Calculated properties

Formula & Space group & Case & experiment & Theory & Remark & Result \\
\hline
cubic Zn$_8$Te$_7$S & F-43m, cubic & - & - & HSE06 & - & calculated fundamental gap including spin–orbit effects 1.39 eV \\
orthorhombic Hf$_3$Fe$_2$Si$_3$ & Cmcm, orthorhombic & double counting: fixed, bands: r2scan, kelvin: 600 & - & r2SCAN+DMFT at 600 K with a fixed double counting, paramagnetic & - & PM-state E$_{gap}$ (DMFT) 0.0 eV; m*/m$_{band}$ (DMFT) 1.19; DMFT Sommerfeld coefficient per mole of formula units 15.7 mJ/(mol K²); maximum single-axis long-lived local moment of the paramagnetic phase from DMFT 0.21 μ_B; maximum root-mean-square z component of the instantaneous local moment in DMFT 1.68 μ_B \\
Ni2O(SO4) & C2/m & - & - & r2SCAN+U & - & shear modulus G 36 GPa; Young's modulus 93 GPa \\
tetragonal Sr$_3$Ta$_5$O$_{15}$ & P4/mbm, tetragonal & - & - & PBEsol+DMFT at 600 K & - & magnetic-ion PDOS normalized to the total DOS at the poorer DMFT gap edge (0 when the gap is absent or determined by a wide band) 0.00 % \\
rhombohedral Ta$_5$Ga$_2$C$_3$ & R-3m, rhombohedral & - & - & r2SCAN & - & K$_0$ 230 GPa \\
Zr2NbC3 & Immm & - & - & r2SCAN & - & formation enthalpy -0.89 eV atom⁻¹ \\
trigonal In$_2$BiSe & P-3m1, trigonal & - & - & r2SCAN+rVV10 & - & atomic volume 33.7 Å^3/atom \\
orthorhombic Ca$_3$AlSb$_3$ & Pnma, orthorhombic & (001) surface plane & - & r2SCAN & - & surface energy 0.53 J/m² \\
tetragonal Rb$_2$AlH$_4$F & P4/mmm, tetragonal & - & - & r2SCAN & - & formation enthalpy -0.92 eV atom⁻¹ \\
Magnéli phase V$_6$O$_{11}$ & - & - & - & r2SCAN+U & - & K$_0$ 198 GPa \\
Ti2SnO6 & P-31m & - & - & a photovoltaic cell's simulation (drift-diffusion, with HSE06's gap and AMSET on r2SCAN+U's bands) & - & power conversion efficiency (PCE) under sunlight 0 % \\
monoclinic FeAsS & P2$_1$/c, monoclinic & - & - & r2SCAN & - & S release energy relative to solid S 0.67 eV per S atom; first-step mass loss due to S release 9.8 % \\
monoclinic CsCrV$_2$O$_7$ & P2/c, monoclinic & - & - & HSE06 & - & bipolar energy splitting 0.13 eV \\
cubic BAs & - & - & - & diffusion Monte Carlo on cohesion (with LDA's fixed nodes) & - & DMC atomization energy per atom 4.64 eV atom⁻¹ \\
orthorhombic Dy$_3$Fe$_2$Si$_3$ & Cmcm, orthorhombic & - & - & r2SCAN & - & density 7.59 g/cm³; energy relative to competing phases 34 meV/atom; electronic density of states at the Fermi level N(E$_F$) 0.60 per eV per atom \\
orthorhombic TaMoB$_2$ & Amm2, orthorhombic & - & - & the RPA on a reaction (on r2SCAN's orbitals) & - & energy released by reactive uptake of N$_2$ in the random-phase approximation 3.65 eV per molecule \\
CdSiP2 & I-42d & - & density = 4 g/cm³ (chalcopyrite) & r2SCAN & - & density 3.96 g/cm³; energy relative to competing phases -114 meV/atom; cohesive energy (E$_{coh}$) 3.42 eV atom⁻¹ \\
tetragonal ScOs$_2$Si$_2$ & I4/mmm, tetragonal & (001) surface plane & - & r2SCAN & - & WF 3.13 eV \\
monoclinic Sc$_2$V$_3$O$_8$ & C2/m, monoclinic & - & - & r2SCAN & - & K$_0$ 189 GPa \\
rhombohedral HfZr$_3$C$_2$ & R-3m, rhombohedral & plane: (0 0 1), along: 1 0 0 & - & r2SCAN & - & τ$_{ideal}$ on (001) along [100] 9.9 GPa; shear strain at peak stress 25 % \\
coloradoite (HgTe) & - & - & shear modulus = 14.7 GPa, Young's modulus = 39.4 GPa (290 K, Hill average from single-crystal stiffnesses) & r2SCAN+rVV10 & - & shear modulus G 13.2 GPa; Young's modulus 36 GPa \\
β-KSiH$_3$ & - & compare: mixture & - & BEEF-vdW & relaxed again to a volume 9% larger than its try's & DFT formation energy E$_{form}$ (BEEF-vdW) -0.145 eV atom⁻¹; BEEF-vdW ensemble standard deviation of the formation energy 0.092 eV atom⁻¹; spread in the energy relative to the mixture of competing phases 21 meV/atom; fraction of the ensemble in which it is lower in energy than the mixture of competing phases 24 % \\
cubic Y$_4$AuAl$_{12}$ & Im-3m, cubic & - & - & r2SCAN & - & net magnetization 0.00 μB per atom \\
oP10-CrB$_4$ & - & - & density = 4.25 g/cm³ (theoretical density) & r2SCAN & - & density 4.34 g/cm³; energy relative to competing phases -61 meV/atom; cohesive energy (E$_{coh}$) 5.92 eV atom⁻¹; electronic density of states at the Fermi level N(E$_F$) 0.07 per eV per atom \\